{"compound": "Ag₃Cl₆Tm", "space_group": "R-3", "method": "r2SCAN", "average volume per atom [Å³/atom]": 24.8}
{"compound": "CeHf₃O₈", "space_group": "P1", "method": "r2SCAN", "average volume per atom [Å³/atom]": 11.8}
{"compound": "Ge₂₀HgI₃Sb₃", "space_group": "Pm-3n", "method": "r2SCAN+rVV10", "average volume per atom [Å³/atom]": 23.6}
{"compound": "As₄Hf₁₀NbSi₂₀Ta", "space_group": "P-1", "method": "r2SCAN", "average volume per atom [Å³/atom]": 16.4}
{"compound": "HfHg", "space_group": "P2₁/m", "method": "r2SCAN", "average volume per atom [Å³/atom]": 22.3}
{"compound": "InO₄V-V", "method": "r2SCAN", "average volume per atom [Å³/atom]": 11.0, "measured": "InO4V (Cmcm): volume 13.53 Å³/atom (diffraction)"}
{"compound": "AgCsHg₂Si₂Te₆", "space_group": "P-1", "method": "r2SCAN+rVV10", "average volume per atom [Å³/atom]": 35.4}
{"compound": "Ge₁₂O₄₈Sn₁₁Te", "space_group": "Cmmm", "method": "B3LYP", "average volume per atom [Å³/atom]": 11.0}
{"compound": "BaN₂Ti", "space_group": "P4/nmm", "method": "PBEsol", "average volume per atom [Å³/atom]": 15.5}
{"compound": "Ni₃Pd", "space_group": "P4/nmm", "method": "r2SCAN", "average volume per atom [Å³/atom]": 11.7}
{"compound": "Li7Co8GaC32O32", "space_group": "R3m", "method": "r2SCAN", "average volume per atom [Å³/atom]": 17.4}
{"compound": "Sm18Si4As17", "space_group": "P3m1", "method": "r2SCAN", "average volume per atom [Å³/atom]": 25.5}
{"compound": "CsSbSr", "space_group": "P4/nmm", "method": "HSE06+D3", "average volume per atom [Å³/atom]": 44.8}
{"compound": "O₃W", "space_group": "P4/nmm", "method": "HSE06", "average volume per atom [Å³/atom]": 13.9, "measured": "volume 13.83 Å³/atom (diffraction)"}
{"compound": "Al₂Ba₂In₂O₃Sc₆Y₂", "space_group": "I4/mmm", "method": "r2SCAN", "average volume per atom [Å³/atom]": 22.4}
{"compound": "RuO2", "space_group": "Pnma", "method": "r2SCAN+rVV10", "average volume per atom [Å³/atom]": 11.4, "measured": "RuO2 (P42/mnm): volume 10.46 Å³/atom (diffraction)"}
{"compound": "SrCa3Mn8O16", "space_group": "Pm", "method": "HSE06", "average volume per atom [Å³/atom]": 11.0}
{"compound": "WMo4Si3", "space_group": "I4/mcm", "method": "r2SCAN", "average volume per atom [Å³/atom]": 14.3}
{"compound": "La2NdAlBr3", "space_group": "P4/mmm", "method": "r2SCAN+rVV10", "average volume per atom [Å³/atom]": 32.4}
{"compound": "Th2SnO5", "space_group": "P4/nmm", "method": "r2SCAN", "average volume per atom [Å³/atom]": 15.6}
{"compound": "Hf₂LuN₈Ta₄", "space_group": "P2/m", "method": "r2SCAN", "average volume per atom [Å³/atom]": 11.6}
{"compound": "GaO₈Ti₂V", "space_group": "Cmce", "method": "r2SCAN+rVV10", "average volume per atom [Å³/atom]": 10.2}
{"compound": "ζ-O₅V₂", "method": "r2SCAN+D4", "average volume per atom [Å³/atom]": 12.3, "measured": "O5V2 (Pmmn): volume 12.80 Å³/atom (292 K, diffraction)"}
{"compound": "MnN", "space_group": "Cm", "method": "r2SCAN", "average volume per atom [Å³/atom]": 9.4}
{"compound": "RbNaLiCuTe2", "space_group": "P3m1", "method": "HSE06+D3", "average volume per atom [Å³/atom]": 24.9}
{"compound": "Ta3Se2", "space_group": "I4/mmm", "method": "r2SCAN+rVV10", "average volume per atom [Å³/atom]": 19.4}
{"compound": "Cs3Cu3Mg2CdTe6", "space_group": "F222", "method": "HSEsol", "average volume per atom [Å³/atom]": 30.8}
{"compound": "Cs2Ga2O(BO3)2", "space_group": "P21/c", "method": "r2SCAN", "average volume per atom [Å³/atom]": 16.3, "measured": "volume 16.25 Å³/atom (295 K, diffraction)"}
{"compound": "Ba2Ti4O7N", "space_group": "I4/mmm", "method": "r2SCAN", "average volume per atom [Å³/atom]": 12.7}
{"compound": "CLu₂O₅", "space_group": "Cmcm", "method": "r2SCAN", "average volume per atom [Å³/atom]": 11.5}
{"compound": "MgZnSi2As4", "space_group": "I-4", "method": "HSE06", "average volume per atom [Å³/atom]": 22.6}
{"compound": "AgInTe₂", "space_group": "I-42d", "method": "r2SCAN+rVV10", "average volume per atom [Å³/atom]": 33.4, "measured": "volume 33.02 Å³/atom (diffraction)"}